First-principles data

VPtS4 [P2/m]
functional: PBE+D3(BJ)
magnetic moment: 0.18 μ_B/atom

LiV2O4 [Fd-3m]
functional: WC
magnetic moment: 0.36 μ_B/atom

Cu2Co2AsSb [P4mm]
functional: GGA-PBEsol
magnetic moment: 0.00 μ_B/atom

K2NiGeO4 [Pc]
functional: r²SCAN
magnetic moment: 0.25 μ_B/atom

C2 Ni5 V3 [P4/mbm, #127]
functional: GGA-PBE
magnetic moment: 0.25 μ_B/atom

CuAu-I-type MnPd, +1.5% shear strain between [100] and [001]
functional: SCAN
magnetic moment: 0.00 μ_B/atom

Mo2 S3 Te1 [Ima2, #46], on the lattice of Sn2S3Te
functional: GGA-PBEsol
magnetic moment: 0.06 μ_B/atom

S6 Se1 Sn2 Ta1 Te1 V1 [P3m1, #156], +2.4% biaxial strain in the (0001) plane
functional: LDA
magnetic moment: 0.09 μ_B/atom

Re1 Se4 Ti1 [P6̄m2, #187]
functional: PBE+D3(BJ)
magnetic moment: 0.07 μ_B/atom

Co₄N (tetracobalt nitride) [Pm3̄m, #221]
functional: GGA-PBEsol
magnetic moment: 1.24 μ_B/atom

Rh3CoO6 [Amm2]
functional: r²SCAN
magnetic moment: 0.27 μ_B/atom

HoAuSn [F-43m], +3% biaxial strain in the (001) plane
functional: WC
magnetic moment: 1.24 μ_B/atom

Ca6 Mn5 O15 [R32, #155]
functional: PBE+U
magnetic moment: 0.04 μ_B/atom

Cr1 F18 Li6 Ti2 [P3̄m1, #164]
functional: r²SCAN
magnetic moment: 0.07 μ_B/atom

CuBr₂ (copper dibromide), sheet
functional: HSE
remark: doubtful
magnetic moment: 0.33 μ_B/atom

Fe1 Ni3 [P2/m, #10]
functional: r²SCAN
magnetic moment: 1.24 μ_B/atom
expt.: Fe1 Ni3 (Pm-3m): saturation moment per atom 1.183 μB (magnetic induction)

Al2 Bi1 O6 Ti1 [P4/mmm, #123]
functional: GGA-PBEsol
magnetic moment: 0.10 μ_B/atom

TiTaCo6 [P4/mmm]
functional: GGA-PBE
magnetic moment: 0.54 μ_B/atom

C15 ZrFe₂ [Fd3̄m, #227]
functional: GGA-PBEsol
magnetic moment: 0.97 μ_B/atom
expt.: saturation moment per atom 1.04 μB (cubic Laves, polycrystal, 4.2 K, saturation magnetization)

Li2FeO3 [C2/m], +2% biaxial strain in the (001) plane, other dimensions held
functional: vdW-DF
magnetic moment: 0.33 μ_B/atom

O6 Pb1 Ti2 Zr1 [P4/mmm, #123]
functional: GGA-PBE
magnetic moment: 0.14 μ_B/atom

Fe1 Li1 O8 S2 [P2₁, #4]
functional: r²SCAN
magnetic moment: 0.00 μ_B/atom

Ba1 Ge1 Mn1 [P4/nmm, #129]
functional: LDA
magnetic moment: 0.00 μ_B/atom

Cu1 Ge1 H12 N2 O6 [P1̄, #2], on the lattice of H12CuSnN2O6
functional: rev-vdW-DF2
magnetic moment: 0.05 μ_B/atom

K2NiF4-type Sr₂MnO₄, +1.6% biaxial strain in the (001) plane, other dimensions held
functional: GGA-PBE
magnetic moment: 0.00 μ_B/atom

Ba2 Cr1 Ni1 O6 [P4/mmm, #123]
functional: GGA-PBE
magnetic moment: 0.14 μ_B/atom

As2 Mg2 O9 V1 [I4cm, #108]
functional: PBE+U
magnetic moment: 0.07 μ_B/atom

Co1 Na2 O4 Sn1 [C2/m, #12]
functional: r²SCAN
magnetic moment: 0.38 μ_B/atom

α-elemental iron
functional: r²SCAN
magnetic moment: 2.72 μ_B/atom
expt.: saturation moment per atom 2.22 μB (magnetization)

Fe1 Mo1 Ni2 P2 [Amm2, #38], +2% biaxial strain in the (001) plane, other dimensions held
functional: GGA-PBEsol
magnetic moment: 0.32 μ_B/atom

Cu1 In1 Ni1 Sn1 [F4̄3m, #216], on the lattice of AuCuNiSn
functional: LDA
magnetic moment: 0.00 μ_B/atom

Fe1 S2 Se2 V1 [P6̄m2, #187]
functional: GGA-PBE
magnetic moment: 0.35 μ_B/atom